Computed values

Within GGA-PBEsol, PtAuAg10 (Cm) (+0.8% uniaxial strain along [010]) is found to have a V/N of 17 A^3/atom.
In experiments on CuFeO2 (C2/m), the ordered moment is 4.17 μB (for Fe, 4 K, neutron powder diffraction). the copper iron oxide CuFeO2 (C2/m) was studied in r2SCAN+rVV10, where its maximum local spin moment equals 4.019 Bohr magnetons.
When unstrained TiB2 (phase not stated) is measured, the band gap is 0 eV (a metal, no gap). the titanium boride TiB2 (P6/mmm) (constrained to the InB2 lattice) was studied in PBEsol+DMFT, where its calculated band gap Eg equals 0.0 eV.
Within OFR2, ordered Mg0.5Zn0.5HfPt2 (R-3m) (+2.4% strain applied along the [0001] axis) is found to have a calculated band gap Eg of 0.0 eV.